DFT results

According to DFT-r2SCAN, ordered Rb0.75Na0.25Ge in P-4m2, tetragonal has a V/N of 37 A^3/atom.

According to DFT-r2SCAN, Be2N2Pb in I4/mcm, tetragonal has a V/N of 12 A^3/atom.

At the DFT-HSE06 level, BiLaO2Te in I4mm, tetragonal shows a V/N of 21 A^3/atom.

According to DFT-r2SCAN, MgAlS4 in P-1 has a V/N of 18 A^3/atom.

At the DFT-r2SCAN level, AsKSn in Pmn21, orthorhombic shows a V/N of 32 A^3/atom. In experiments on AsKSn (P63mc), the volume is 31.21 Å³/atom (diffraction).

At the r2SCAN+rVV10 level, Ga2MgP4 in I-42m, tetragonal shows a V/N of 20 A^3/atom.

At the DFT-r2SCAN level, Cu2ZnS3 in P63/mmc shows a V/N of 18 A^3/atom.

According to r2SCAN+rVV10, As2Cd2Sr in P-3m1, trigonal has a V/N of 25 A^3/atom.

At the r2SCAN+rVV10 level, Cu3Te4Ti in P-43m, cubic shows a V/N of 25 A^3/atom.

According to DFT-r2SCAN, K2TiOF4 in P4/mmm has a V/N of 17 A^3/atom.

According to DFT-r2SCAN, KRh6Sb4 in P-6m2, hexagonal has a V/N of 18 A^3/atom.

According to DFT-r2SCAN, DyPd2Tl in Fm-3m, cubic has a V/N of 20 A^3/atom.

According to DFT-r2SCAN, AsPtS in P213, cubic has a V/N of 18 A^3/atom.

At the r2SCAN+rVV10 level, Ba2Ca2Sb2Te in P212121, orthorhombic shows a V/N of 36 A^3/atom.

At the r2SCAN+rVV10 level, Cs2PdSn6 in P-62m, hexagonal shows a V/N of 36 A^3/atom.

At the DFT-r2SCAN level, CaLuNi in Cmcm, orthorhombic shows a V/N of 26 A^3/atom.